Calculated properties

PBE0 gives the silver molybdenum oxide Ag6Mo10O33 (P-1) (remark: it relaxed far from the starting structure) a computed smallest valence-to-conduction band separation at the same k-point of 4.34 eV.
r2SCAN meta-GGA gives Sb5O7I (P2_1/c) a formation enthalpy of -1.31 eV/atom.
r2SCAN+D4 gives C14 Laves phase TaFe2 a formation enthalpy of -0.08 eV/atom. Measurements on TaFe2 (P63/mmc) find a formation enthalpy of -13.8 kcal/mol (298 K).
DFT-LDA gives Pb (Fm-3m) an atomic volume of 29.1 Å3/atom. In the lab, Pb (Fm-3m) shows a volume of 30.33 Å³/atom (diffraction).